Calculated properties

[GGA-PBEsol] AgAuPtY (#119): lowest zone-center optical phonon frequency (negative if imaginary) = 93.97 cm⁻¹
[GGA-PBEsol] SrRhZn (P-6m2): lowest zone-center optical phonon frequency (negative if imaginary) = 108.3 cm⁻¹, phonon contribution to the basal-plane electrical resistivity at room temperature = 6.332 micro-ohm cm, ρc (phonon-limited, 300 K) = 26.87 micro-ohm cm, electron-phonon coupling strength λ = 0.157, conduction-electron mean free path at room temperature = 20.01 nm
[HSE] AuSr2 (#58): lowest zone-center optical phonon frequency (negative if imaginary) = 34.20 cm⁻¹
[GGA-PBEsol] Rh5Ta (#189): lowest zone-center optical phonon frequency (negative if imaginary) = 134.0 cm⁻¹, phonon contribution to the basal-plane electrical resistivity at room temperature = 32.21 micro-ohm cm, ρc (phonon-limited, 300 K) = 24.23 micro-ohm cm, electron-phonon coupling strength λ = 0.578, conduction-electron mean free path at room temperature = 3.481 nm
[GGA-PBEsol] WSi (#198): lowest zone-center optical phonon frequency (negative if imaginary) = 103.1 cm⁻¹
[EAM (force field)] beta-AuTi3: lowest zone-center optical phonon frequency (negative if imaginary) = 55.65 cm⁻¹
[r²SCAN] CaRbCsBr4 (#107), using the CsRbCaCl4 cell parameters: lowest zone-center optical phonon frequency (negative if imaginary) = 36.88 cm⁻¹, mean electronic dielectric constant ε∞ = 2.870, static refractive index n(0) averaged over directions = 1.694, birefringence (ne − no) = 0.002
[r²SCAN] ordered Ba2Sn0.5Si0.5S4 (#6): lowest zone-center optical phonon frequency (negative if imaginary) = 36.97 cm⁻¹, mean electronic dielectric constant ε∞ = 4.494, static refractive index n(0) averaged over directions = 2.120
[r²SCAN] Pd2Nb (#71): lowest zone-center optical phonon frequency (negative if imaginary) = 133.6 cm⁻¹
[r²SCAN] Li2CdSiSe2STe (Cm), +2.4% biaxial strain in the (001) plane: lowest zone-center optical phonon frequency (negative if imaginary) = 55.46 cm⁻¹, mean electronic dielectric constant ε∞ = 5.507, static refractive index n(0) averaged over directions = 2.347
[r2SCAN+D3(BJ)-ATM] spinel Ga2ZnO4, uniaxially strained by -0.5% along [111]: lowest zone-center optical phonon frequency (negative if imaginary) = 133.1 cm⁻¹, mean electronic dielectric constant ε∞ = 3.830, static refractive index n(0) averaged over directions = 1.957, birefringence (ne − no) = -0.005; vs experiment: unstrained Ga2ZnO4 (Fd-3m): electronic permittivity 3.78 (single crystal, infrared ellipsometry); unstrained Ga2ZnO4 (spinel, Fd-3m): refractive index 2.074 (single crystal, at 300 nm, ellipsometry)
[r²SCAN] stannite SnHgCu2Te4: lowest zone-center optical phonon frequency (negative if imaginary) = 36.23 cm⁻¹
[r²SCAN] ZnBe3S3Se (#156): lowest zone-center optical phonon frequency (negative if imaginary) = 78.54 cm⁻¹
[LDA] ScLiI4 (#10): lowest zone-center optical phonon frequency (negative if imaginary) = 52.81 cm⁻¹
[PET-OMat-S (machine-learned potential)] GaHg2AgS4 (#121), (001) plane strained biaxially by +1%: lowest zone-center optical phonon frequency (negative if imaginary) = 28.49 cm⁻¹
[r²SCAN] Sc2NiSb (Amm2): lowest zone-center optical phonon frequency (negative if imaginary) = 92.64 cm⁻¹